Lattice constant c, by material and method

GdCuSn (P63mc). Calculations give 7.395 Å with DFT-PBE. Experiment gives 7.373 Å (polycrystal, 295 K, powder X-ray diffraction).

Rb2PtC2 (P-3m1). Calculations give 5.203 Å with DFT (r2SCAN), 5.22 Å with hybrid DFT (HSE06), 5.234 Å with DFT-PBE and 5.189 Å with DFT-PBEsol. In the lab it is 5.224 Å (diffraction).

RbZn2BO3Cl2 (R32). Calculations give 27.38 Å with DFT (r2SCAN) and 27.8 Å with hybrid DFT (HSE06). In the lab it is 27.221 Å (single crystal, 293 K, single-crystal X-ray diffraction).

LuOI (P4/nmm). Calculations give 9.201 Å with rVV10, 9.076 Å with PBE+D3(BJ) and 9.147 Å with r2SCAN+D3(BJ). Measurements give 9.179 Å.